Calculated properties

| Compound | Symmetry | Theory | Remark | net spin moment [μB/atom] | experimental value |
|---|---|---|---|---|---|
| rhombohedral NaYbS2 | R-3m, No. 166 | RPBE | in its own antiferromagnetic order | 0.00 | saturation moment per atom 0.4 μB (in a saturating field, in the basal plane, high-field magnetization) |
| Tl-2212 (TBCCO-2212) | - | revPBE | - | 0.00 | - |
| orthoferrite YbFO | Pnma, No. 62 | B3LYP | in its own antiferromagnetic order | 0.00 | saturation moment per atom 0.009 μB (orthoferrite, in a saturating field, weak ferromagnetic moment of canted antiferromagnet) |
| jacobsite (manganous ferrite) | - | r2SCAN+D3 | D3 may have made this false | 0.71 | saturation moment per atom 0.714 μB (spinel, 0 K) |
| tetragonal europium diselenide (EuSe2) | I4/mcm, No. 140 | vdW-DF2 | - | 2.32 | saturation moment per atom 2.333 μB (tetragonal, single crystal, in a saturating field, 2 K, isothermal magnetisation) |
| hexagonal LuCo3B2 | P6/mmm, No. 191 | PBE | - | 0.00 | - |
| rutile chromium(IV) oxide | - | r2SCAN+D3 | - | 0.67 | saturation moment per atom 0.667 μB (0 K) |
| GdScS3 | Pnma | RPBE | in its own antiferromagnetic order | 0.00 | - |
| filled skutterudite PrRu4P12 | - | r2SCAN+D3 | 4f moments left out | 0.00 | - |
| trigonal SrMn2As2 | P-3m1, No. 164 | vdW-DF2 | in its own antiferromagnetic order | 0.00 | - |
| Cr7C3 | Pnma | optB88-vdW | - | 0.00 | - |
| orthorhombic EuCdGeS4 | Ama2, No. 40 | rVV10 | in its own antiferromagnetic order | 0.00 | - |
| cubic Fe3Al2Si3O12 | Ia-3d, No. 230 | vdW-DF3-opt2 | in its own antiferromagnetic order | 0.00 | - |
| L12 FePd3 | - | optB86b-vdW | - | 1.07 | saturation moment per atom 1.09 μB (experimental moment per formula unit) |
| monoclinic K3GdF6 | P21/c, No. 14 | vdW-DF-cx | - | 0.70 | - |
| CuB2O4 | I-42d | LDA | in its own antiferromagnetic order | 0.00 | - |
| cubic LaV2Al20 | Fd-3m, No. 227 | rev-vdW-DF2 | - | 0.00 | - |
| B2 YIr | - | revTPSS | - | 0.00 | - |
| TiNiSb | F-43m | OFR2 | - | 0.00 | - |
| orthorhombic gadolinium monosilicide (GdSi) | Pnma, No. 62 | r²SCAN | in its own antiferromagnetic order | 0.00 | saturation moment per atom 3.65 μB (single crystal, in a saturating field, 4.2 K, pulsed-field magnetization up to 40 T) |
| layered perovskite SRO214 | I4/mmm, No. 139 | HSE06 | in its own antiferromagnetic order | 0.00 | - |
| hcp Sc | P63/mmc | r2SCAN+D3 | - | 0.68 | - |
| perovskite KCoF3 | Pm-3m | LDA | in its own antiferromagnetic order | 0.00 | - |
| tetragonal LaNiO2 | P4/mmm, No. 123 | r2SCAN+D3 | in its own antiferromagnetic order | 0.00 | - |